crystal	space group	case	theory	remark	result	lab value
pyrochlore V2Lu2O7	#227	-	LDA+U	-	largest local magnetic moment (spin contribution) 1.009 μ_B	ordered moment = 0.97 μB (powder, for V, 5 K, SQUID saturation moment per V)
CuSiSO2	#26	under an applied pressure of 4 GPa	HSE	-	largest local magnetic moment (spin contribution) 0.547 μ_B	-
CuF3 (copper(III) fluoride)	#12	-2.4% (001) biaxial strain	mTASK	-	largest local magnetic moment (spin contribution) 1.123 μ_B	-
Sr2MnSnO6	I4/m	+2.4% biaxial strain in the (001) plane	GGA-PBEsol	-	largest local magnetic moment (spin contribution) 2.503 μ_B; E_strained − E_unstrained 12.49 meV/atom; mean in-plane stress σ_∥ (positive = tensile) 6.741 GPa	-
RuLiF6	#149	biaxially strained by +2.4% in the (0001) plane, cell otherwise fixed	HSE	-	largest local magnetic moment (spin contribution) 1.895 μ_B; E_strained − E_unstrained 2.562 meV/atom; mean in-plane stress σ_∥ (positive = tensile) 1.242 GPa	-
NaCrTiS4	Cm	at 10 GPa	TPSSh	-	largest local magnetic moment (spin contribution) 2.831 μ_B	-
AlCoIrTi	#216	-	PBEsol+SOC	-	largest local magnetic moment (spin contribution) 0.934 μ_B; maximum absolute local orbital moment 0.013 μ_B	-
FeCoO3	#161	-	rVV10	-	largest local magnetic moment (spin contribution) 1.153 μ_B	-
CuSiO3 (copper metasilicate)	#51	uniaxial [010] strain of +3%	rMS-RPBEl	not the ground state	largest local magnetic moment (spin contribution) 0.697 μ_B	-
RuSrBa2Se6	#87	-	HSE	-	largest local magnetic moment (spin contribution) 0.002 μ_B	-
ScGdO2	#166	under an applied pressure of 12 GPa	DFT-LDA	-	largest local magnetic moment (spin contribution) 6.842 μ_B	-
FeEu2H6	#225	+0.5% (001) biaxial strain	r²SCAN	-	largest local magnetic moment (spin contribution) 6.801 μ_B; E_strained − E_unstrained 0.221 meV/atom; mean in-plane stress σ_∥ (positive = tensile) 0.659 GPa	-